Simulation summary

rhombohedral BaPdF6 (R-3m, no. 166), gap: HSE06, wavelength: 589, thickness: 500 by an independent-particle absorption spectrum (r²SCAN+rVV10, shifted to HSE06's gap) -> computed height of the onset of absorption above the band gap 0.28 eV, spread of the onset of absorption between polarisations 0.02 eV, absorption coefficient at 589 nm 0.00 per μm, limiting solar efficiency of a film 500 nm thick 0.0 %, Abbe number 33.3
orthorhombic NbIrAl (Cmcm, no. 63) by DFT (r2SCAN) -> volume 15 Å³ per atom
hexagonal ThCoAl (P-62m, no. 189) by DFT (r2SCAN) -> shear modulus 47 GPa, Young's modulus 124 GPa
tetragonal K4IrO5 (I4, no. 79) by DFT (r2SCAN) -> density 4.09 g/cm³, energy above competing phases 22 meV/atom, cohesive energy 3.82 eV/atom
ScRhSi (Pnma) by DFT (PBE) -> magnetic moment 0.0 μB per atom
rhombohedral RbCrF6 (R-3, no. 148) by DFT (r2SCAN) -> volume 15 Å³ per atom
B1 RbCl by DFT (PBE) -> density 2.67 g/cm³, energy above competing phases -1268 meV/atom, cohesive energy 3.09 eV/atom; vs experiment: density = 2.797 g/cm³ (rock salt, 300 K, X-ray density), cohesive energy = 152.9 kcal/mol (298 K)
Li2WS4 (I-42m) by DFT (r2SCAN) -> volume 25 Å³ per atom
brucite-type Cd(OH)2 by r²SCAN+rVV10 -> volume 10 Å³ per atom; vs experiment: Cd(OH)2 (Cm): volume = 9.85 Å³/atom (diffraction)
PbMnO3 (Pm-3m) by r²SCAN+rVV10 -> largest atomic moment 2.36 μB, magnetisation 0.00 T, lead of parallel spins over the best other order -53 meV per magnetic atom
hexagonal CrIr3 (P6_3/mmc, no. 194) by DFT (r2SCAN) -> density 19.08 g/cm³, energy above competing phases 41 meV/atom, cohesive energy 6.42 eV/atom, states at Fermi level 0.66 per eV per atom
tetragonal SrAg2SiS4 (I-42m, no. 121) by an optimally tuned hybrid (PBE-based) -> tuned share of exact exchange at short range 30.0 %, spread of the Wannier function that it's tuned on 2.05 Å²
TiCoH6 (F-43m) by DFT (PBE) -> magnetic moment 0.0 μB per atom
tetragonal LiCoCrF6 (P4_2nm, no. 102) by r²SCAN+U -> formation energy -2.9 eV per atom
Ba2CaPoO6 (Fm-3m) by r²SCANh -> computed band gap 3.3 eV
monoclinic Na3LuI6 (C2, no. 5) by r²SCAN+rVV10 -> volume 37 Å³ per atom
rhombohedral Ti3BC (R-3m, no. 166) by DFT (r2SCAN) -> bulk modulus 151 GPa
monoclinic Mg2AlSbN4 (Pc, no. 7) by diffusion Monte Carlo on cohesion (with LDA's fixed nodes) -> cohesive energy by diffusion Monte Carlo 4.45 eV per atom
Rh4Pt2Al7 (R-3m) by DFT (r2SCAN) -> magnetic moment 0.0 μB per atom
cubic CsAg2FeF6 (F-43m, no. 216) by r²SCAN+U -> formation energy -2.1 eV per atom
NiSeO4 (Cmcm) by DFT (PBE) -> largest atomic moment 1.52 μB, magnetisation 0.00 T, lead of parallel spins over the best other order -51 meV per magnetic atom
rhombohedral GdOF by DFT (r2SCAN) -> magnetic moment 0.0 μB per atom
tetragonal KCuZnAs4 (I-4m2, no. 119) by DFT (r2SCAN) -> formation energy -0.2 eV per atom
orthorhombic AgFe2O2(AsO4) (Fdd2, no. 43) by DFT (PBE) -> volume 16 Å³ per atom